DFT results

Hf2WAl3 in R-3m, +3% uniaxial strain along [0001] by HISS => computed band gap Eg 0.00 eV
Ge2BiSbSe5 in R3m by rVV10 => a-axis length 4.079 angstrom, unit cell dimension c 51.67 angstrom, volumetric mass density 5.827 g/cm3, mean NN distance 2.803 angstrom
ReB2-type RuB2 in P63/mmc by PBEsol => ρph(300 K) in the ab plane 91.64 μΩ·cm, phonon-limited electrical resistivity ρc at 300 K 15.45 μΩ·cm, mean free path le of conduction electrons at 300 K 6.183 nm [observed: RuB2 (orthorhombic layered, puckered boron honeycomb, Pmmn): resistivity = 22.5 μΩ cm (315 K, electrical transport)]
La2PtNiN in P4/mmm by r2SCAN => average DOS within approximately ±0.2 eV of the Fermi level 0.763 states/eV per atom
ordered Al0.2Sc0.4Ga0.4N in R-3m by PBEsol => C13 94.87 GPa, C33 486.6 GPa, C44 109.4 GPa, Poisson's ratio νH in the Hill approximation 0.254, polycrystalline longitudinal sound velocity 8.584 km s⁻¹, S-wave velocity of the polycrystalline material 4.931 km s⁻¹
half-Heusler TiIrSb in F-43m, +2.4% uniaxial deformation along [110] by PBEsol => total energy per atom referenced to zero strain 6.019 meV atom⁻¹, tension-positive uniaxial stress 4.423 GPa
ordered In0.25Ga0.75As0.25Sb0.75 in P3m1 by HSE06 (remark: without LO-TO splitting) => top zone-centre optical mode 249 cm⁻¹
KPN2 in Fd-3m by PBEsol => lowest zone-centre optic mode frequency (negative when imaginary) -236.7 cm⁻¹, mean high-frequency relative permittivity 4.205, mean long-wavelength refractive index 2.051, birefringence (ne − no) 0.000
Bi3AsS6 in R3m by r2SCAN+D3(BJ) => lowest zone-centre optic mode frequency (negative when imaginary) -81.36 cm⁻¹
AgSeO4 in P-1 by r2SCAN => volumetric mass density 4.516 g/cm3, mean NN distance 1.732 angstrom, a-axis length 4.919 angstrom, unit cell dimension b 4.930 angstrom, unit cell dimension c 8.250 angstrom, mean Se-site bond distance (CN = 4) 1.656 angstrom
NaCl-type cadmium selenide, (110) plane strained biaxially by -1.2% by MS2 => average DOS within approximately ±0.2 eV of the Fermi level 0.218 states/eV per atom, mean Fermi velocity ⟨vF⟩ 3.484 10⁵ m/s, total energy per atom referenced to zero strain 2.541 meV atom⁻¹, average of the two in-plane principal stresses (tension taken as positive) -1.468 GPa
half-Heusler MgPtSb, (110) plane strained biaxially by -0.5% by r2SCAN => lowest zone-centre optic mode frequency (negative when imaginary) 134.4 cm⁻¹
Zr2MoAu in P4/mmm by r2SCAN => mean atomic volume 19.2 Å³/atom
MnWV4 in I-4m2 by SCAN (remark: doubtful: it includes the strain energy of another functional's geometry) => WV2–MnV2 mixing energy (Fd-3m endmembers as reference) 35.65 meV atom⁻¹
CuAuBi3 in P21/m by PET-OMat-S (machine-learned potential) (remark: without LO-TO splitting) => top zone-centre optical mode 151 cm⁻¹
YAgCuSi2 in I-4m2 by MS2 => average DOS within approximately ±0.2 eV of the Fermi level 0.200 states/eV per atom
Ti6W3Ni2Pd in Immm by EAM (force field) => incompressibility 165 GPa
RbAg2AuS2 in C2/m by HSE06 => mean atomic volume 31.1 Å³/atom
Y2ZnGa3 in P3m1 by r2SCAN+SOC => mean atomic volume 20.1 Å³/atom
tricopper silicide (Cu3Si) in Pm-3m by HSE06 => mean atomic volume 12.0 Å³/atom
NaAlSnS4 in I-4 by SevenNet-l3i5 (machine-learned potential) => mean atomic volume 27.0 Å³/atom
YInF4 in C2/c by HSE06 => computed Eg^dir 3.609 eV
BaTiN2 in P4/nmm by GAM => incompressibility 93 GPa
HfNbS2Te2 in P3m1 by r2SCAN => average DOS within approximately ±0.2 eV of the Fermi level 0.567 states/eV per atom